Calculated properties

Q: What does DFT-PBEsol give for BaNb₃O₆ (R3m)?
A: The lattice parameter a is 12.15 angstrom and the c-axis lattice parameter is 2.854 angstrom.
When it is measured, a = 11.433, c = 3.495 Å (diffraction).

Task: estimate the PBE+D3(BJ) result for an As_S center (site 1 of 2) in Pt₄S₂Se₅Te (Cm) (25% As substitution).
Answer: lattice parameter a 11.71 angstrom, lattice constant b 3.774 angstrom, c-axis lattice parameter 11.64 angstrom, average bond length at the dopant site (3 nearest neighbors) 2.536 angstrom and relative change in volume per atom -0.917 %

Task: estimate the DFT-PBEsol result for TaW (Cmmm).
Answer: lattice parameter a 3.206 angstrom, lattice constant b 4.573 angstrom, c-axis lattice parameter 4.508 angstrom, density 18.33 g/cc, average nearest-neighbor distance 2.766 angstrom and minimum atomic pair distance r_min 2.766 angstrom

Task: estimate the DFT-PBEsol result for Mg3MnO4 (Pm-3m).
Answer: lattice parameter a 4.262 angstrom

Task: estimate the DFT-PBEsol result for Ga₃BP₃Sb (P3m1).
Answer: lattice parameter a 3.772 angstrom and c-axis lattice parameter 12.75 angstrom

Task: estimate the DFT-PBEsol result for a Ga_Si center in sinoite (Si₂N₂O) (1-in-12 replacement).
Answer: lattice parameter a 9.018 angstrom, lattice constant b 5.550 angstrom, c-axis lattice parameter 4.915 angstrom, average bond length at the dopant site (4 nearest neighbors) 1.864 angstrom and relative change in volume per atom 2.476 %

Task: estimate the DFT-PBEsol result for In substituting for Sn in Ti2Sn (P63/mmc) (16.7% In).
Answer: lattice parameter a 4.690 angstrom, c-axis lattice parameter 5.573 angstrom, average bond length at the dopant site (11 nearest neighbors) 2.911 angstrom and relative change in volume per atom 0.097 %

Q: What does DFT-PBEsol give for a C_N center (next to 2 Nb and 3 Ta) in ordered Ta₀.₅Nb₀.₅N (P6̄) (1-in-18 replacement)?
A: The lattice parameter a is 5.191 angstrom, the c-axis lattice parameter is 5.788 angstrom, the average bond length at the dopant site (5 nearest neighbors) is 2.136 angstrom and the relative change in volume per atom is 0.262 %.

Task: estimate the DFT-PBEsol result for a thin film exposing the (110) face of TiFe (with a thickness of about 12 Å).
Answer: lattice parameter a 2.912 angstrom, lattice constant b 4.119 angstrom, average nearest-neighbor distance 2.470 angstrom and z_max − z_min of the atomic positions 10.37 angstrom

Task: estimate the DFT-PBEsol result for Gd₂O₂Se (P3̄m1).
Answer: lattice parameter a 3.852 angstrom, c-axis lattice parameter 6.814 angstrom, density 8.071 g/cc, average nearest-neighbor distance 2.428 angstrom and minimum atomic pair distance r_min 2.292 angstrom
Experiment gives it a = 3.891, c = 6.883 Å (single crystal, single-crystal diffraction).

Q: What does DFT-PBE give for Na substituting for Li in LiCaIrH6 (F-43m) (1 in 4)?
A: The lattice parameter a is 7.078 angstrom, the average bond length at the dopant site (12 nearest neighbors) is 2.558 angstrom and the relative change in volume per atom is 2.140 %.

Task: estimate the DFT (r2SCAN) result for a Cl_N center in ordered W₀.₅Mo₀.₅N (P6₃/mmc) (1-in-16 replacement).
Answer: lattice parameter a 2.865 angstrom, c-axis lattice parameter 11.65 angstrom, average bond length at the dopant site (6 nearest neighbors) 2.360 angstrom and relative change in volume per atom 3.183 %